Simulation summary

[PBEsol] Sc10In3Te3 (P-62m), neutral Sc vacancy (next to 3 In, 2 Sc and 3 Te), 32-atom cell, from the pure elements: energy of formation = 1.5 eV
[HSE06] AgSn(100) slab (I4/m, No. 87), 15.9 Å thick (remark: doubtful: it includes the strain energy of another functional's geometry): surface energy = 0.6 J/m2
[HSE06] Si3C (P-3m1, No. 164), As on the Si site (next to 1 C), doped with 4.17% arsenic: D(E) averaged from about 0.4 eV below to about 0.4 eV above E_F = 0.132 states/eV per atom
[MACE-MPA-0 (machine-learned potential)] HfZr2O (C2, No. 5): V/N = 18 A^3/atom
[HISS] Sc4RhPd2Ga(10-10) slab (R-3m, No. 166), 4.0 Å thick: D(E) averaged from about 0.2 eV below to about 0.2 eV above E_F = 0.474 states/eV per atom
[SCAN+rVV10] CsRbMgCrH6 (P3m1, No. 156): directionally averaged hole effective mass (harmonic mean) = 3.247 m₀, largest local spin magnetic moment μ_spin = 1.982 μB
[r²SCAN] NbAu4Ag (P4/mmm, No. 123), neutral Ag-site vacancy, 24-atom supercell, elemental reference states: energy of formation = 0.7 eV
[LDA] SnSSe (P63mc), sheet, 2 layers: cleavage energy E_cl = 0.2 J/m2
[r²SCAN] Zr7Te (Fm-3m, No. 225), neutral Te antisite on the Zr site (next to 12 Zr), supercell size: 32 atoms, chemical potential limit: Zr-rich: energy of formation = 0.1 eV
[r2SCAN+SOC] YPt2Al (R-3m), neutral Pt vacancy, 32-atom cell, from the pure elements (remark: doubtful: it includes the strain energy of another functional's geometry): energy of formation = 1.5 eV
[r2SCAN+rVV10] GeSe2 (I-42d, No. 122): calculated largest gap near E_F = 1.803 eV, calculated occupied-unoccupied gap = 1.803 eV; vs experiment: GeSe2 (amorphous): optical gap = 2.2 eV (optical absorption)
[optB86b-vdW] CaAgZnSi2 (I-4m2, No. 119), Cd on the Ag site, 1 out of 5 (remark: doubtful: it includes the strain energy of another functional's geometry): energy of substitution = 0.5 eV
[MS-PBEl] Ba4Zn2PNAs2 (Pm, No. 6): formation energy = -0.8 eV atom⁻¹
[HSE06] Rb2Al2Se3S (P1, No. 1): median energy of optical excitations = 7.726 eV, formation energy referenced to the C2/c phases of RbAlS2 and RbAlSe2 = 1.518 meV/atom
[BEEF-vdW] CuNiO2, film with its surfaces parallel to the (100) planes, ca. 7 Å thick, in the ordered crystal's own setting, outermost Cu sites occupied by Ag: net magnetization = 0.1 μB/atom
[HSE06] AlVO4(001) slab (C2/m, No. 12), 12.1 Å thick: calculated minimum direct energy gap = 3.592 eV
[r²SCAN] ordered Hg0.625Zn0.375Te (P1, No. 1), Bi on the Te site (site 2 of 8), 1 out of 16: lattice parameter along the a axis = 4.472 Å, b lattice parameter = 10.23 Å, c = 11.98 Å, average nearest-neighbor distance at the 4-coordinate dopant site = 2.813 Å, per-atom volume change ΔV/V_0 = 0.243 %
[r²SCAN] V3Ru(001) slab (Cmcm, No. 63), 6.3 Å thick: workfunction = 4.7 eV
[r²SCAN] MgSiO3 post-perovskite: V/N = 8 A^3/atom; vs experiment: MgSiO3 (Pbca): volume = 10.39 Å³/atom (diffraction)
[MACE-MPA-0 (machine-learned potential)] Sc2Co3Si (P63/mmc), Ge substituting for Si, 1 in 6: energy of substitution = 0.6 eV
[AM05] Cu3Zn (Pm-3m), (111) surface, 6.3 Å film (remark: doubtful: the k-mesh, or the interpolation on it, may be too coarse): D(E) averaged from about 0.2 eV below to about 0.2 eV above E_F = 0.376 states/eV per atom
[PBEsol] AgTeSe4(110) slab (P2/c, No. 13), 4.0 Å thick: D(E) averaged from about 0.2 eV below to about 0.2 eV above E_F = 0.274 states/eV per atom
[HSE06] CuIn2Se3Cl (Cm, No. 8): V/N = 28 A^3/atom
[LDA+U] Ba3Ru2NiO9 (P-3m1, No. 164) (remark: not the ground state; doubtful: the moment doesn't fit the electron count, so bands are partly filled on this k-mesh): largest local spin magnetic moment μ_spin = 1.714 μB